At the SevenNet-l3i5 (machine-learned potential) level, ordered In$_{0.75}$Sc$_{0.25}$N [P3m1, No. 156] shows a mean atomic volume of 16 Å³/atom.
According to DFT (LDA), S$_3$SeSnTi [P3m1, No. 156] ((0001)-plane biaxial strain: +1.6%) has a mean atomic volume of 21 Å³/atom.
At the DFT (PBEsol) level, MgCd3O4 [P3m1] shows a mean atomic volume of 15 Å³/atom.
According to PET-OMat-S (machine-learned potential), B$_4$CrMo$_2$Ti [Amm2, No. 38] has a mean atomic volume of 10 Å³/atom.
Experiment gives Sr2CuO3 (Immm) a volume of 14.54 Å³/atom (diffraction). According to DFT (PBEsol), Sr$_2$CuO$_3$ (distrontium cuprate) [Immm, No. 71] has a mean atomic volume of 14 Å³/atom.
When Ni (Fm-3m) is measured, the volume is 10.94 Å³/atom (293 K, diffraction). At the DFT (LDA) level, fcc nickel (ferromagnetic) shows a mean atomic volume of 10 Å³/atom.
At the PET-OMat-S+D3(BJ) (machine-learned potential) level, MoS$_4$Se$_2$W$_2$ [P3m1, No. 156] (uniaxial strain ∥ [0001]: +2%) shows a mean atomic volume of 19 Å³/atom.
At the PET-OMat-S (machine-learned potential) level, C$_2$MnNb [Amm2, No. 38] shows a mean atomic volume of 10 Å³/atom.
At the DFT (PBEsol) level, Ba$_2$O$_6$TiZr [P4/mmm, No. 123] (at 1.5 gigapascals) shows a mean atomic volume of 14 Å³/atom.
According to PET-OMat-S+D3(BJ) (machine-learned potential), BiSb$_3$Se$_6$ [R3m, No. 160] has a mean atomic volume of 27 Å³/atom.
At the PBE+D3(BJ) level, BiGa$_2$SbTe$_6$ [Pm, No. 6] shows a mean atomic volume of 29 Å³/atom.
In experiments on unstrained Pt5Se4 (P21/c), the volume is 18.35 Å³/atom (diffraction). According to GFN1-xTB (tight binding), Pt$_5$Se$_4$ [P2$_1$/c, No. 14] ((001)-plane biaxial strain: -4.5%) has a mean atomic volume of 19 Å³/atom.
In the lab, unstrained Se (P3121) shows a volume of 27.26 Å³/atom (diffraction). According to PBE+D3(BJ), trigonal selenium ((11$\bar{2}$0)-plane biaxial strain: +1.2%) has a mean atomic volume of 25 Å³/atom.
According to SevenNet-l3i5 (machine-learned potential), Bi$_2$K [Fd$\bar{3}$m, No. 227] has a mean atomic volume of 37 Å³/atom.
According to DFT (PBE), KLiTa2O6 [R3] (+2.4% biaxial strain in the (0001) plane) has a mean atomic volume of 13 Å³/atom.
In experiments on unstrained Cd4KP3 (R-3m), the volume is 24.20 Å³/atom (200 K, diffraction). According to PBEsol+D3(BJ), Cd$_4$KP$_3$ [R$\bar{3}$m, No. 166] ((0001)-plane biaxial strain: -1.5%) has a mean atomic volume of 22 Å³/atom.
At the DFT (PBEsol) level, CdSSeZn [Pmm2, No. 25] ((100)-plane biaxial strain: +1.5%) shows a mean atomic volume of 24 Å³/atom.
At the DFT (r2SCAN) level, GaIn$_2$N$_4$Y [Pm, No. 6] (uniaxial strain ∥ [001]: -2%) shows a mean atomic volume of 15 Å³/atom.
At the PET-OMat-S+D3(BJ) (machine-learned potential) level, CaMgF4 [Cmc21] shows a mean atomic volume of 13 Å³/atom.
At the optB88-vdW level, ordered SbTe$_{0.5}$Se$_{0.5}$ [P3m1, No. 156] shows a mean atomic volume of 32 Å³/atom.
At the PET-OMAD-S (machine-learned potential) level, zinc blende Sn$_{0.5}$Ge$_{0.5}$ ((001)-plane biaxial strain: +3%) shows a mean atomic volume of 29 Å³/atom.
At the DFT (LDA) level, SnGe7 [Pmm2] shows a mean atomic volume of 24 Å³/atom.
At the PBE+U level, Co$_3$EuNi$_2$P$_3$ [Cmcm, No. 63] shows a mean atomic volume of 13 Å³/atom.
According to optB88-vdW, MoS (molybdenum monosulfide) [P6$_3$/mmc, No. 194] has a mean atomic volume of 15 Å³/atom.